## Er2ScAs3 in Immm
r²SCAN+rVV10 results
calculated density: 7.46 g/cc
energy above the lowest-energy combination of other phases: 15 meV atom⁻¹
density of states at the Fermi energy: 0.09 per eV per atom

## orthorhombic Y₆CoV₅O₂₄ in F222, No. 22
r²SCAN+U results
computed E_g: 0.55 eV

## orthorhombic RbLiO in Pnma, No. 62
HSE results
cell volume per atom: 17.1 Å3/atom
measured: volume = 17.11 Å³/atom (diffraction)

## monoclinic Hf₅ZrS₈ in Pm, No. 6
r²SCAN results
net magnetization: 0.00 Bohr magnetons per atom

## Ga4SbAsP2 in Pmn21
r²SCAN+rVV10 results
calculated density: 4.95 g/cc
energy above the lowest-energy combination of other phases: 43 meV atom⁻¹
atomization energy per atom: 3.51 eV/atom

## monoclinic Sc₃ThHfCN₄(100) in C2/m, No. 12
r²SCAN results
surface formation energy: 0.67 J/m2

## monoclinic Ba₂₄RhN₇F₂₄(001) in Cm, No. 8
r²SCAN results
surface formation energy: 0.34 J/m2

## trigonal TiGe₂O₆ in P312, No. 149
HSE results
net magnetization: 0.00 Bohr magnetons per atom

## hexagonal CaZnSi in P6₃/mmc, No. 194
r²SCAN results
calculated density: 3.51 g/cc
energy above the lowest-energy combination of other phases: -53 meV atom⁻¹
atomization energy per atom: 3.27 eV/atom
density of states at the Fermi energy: 0.14 per eV per atom

## orthorhombic BaAgScTe₃ in Cmcm, No. 63
r²SCAN+rVV10 results
bulk modulus K: 43 GPa

## monoclinic Na₂Y₂B₂TeO₁₀ in P2₁/c, No. 14
r²SCAN results
bulk modulus K: 107 GPa

## orthorhombic WFeAl₂Si₂(011) in F222, No. 22, spin polarisation off
r²SCAN results
work function Φ: 4.46 eV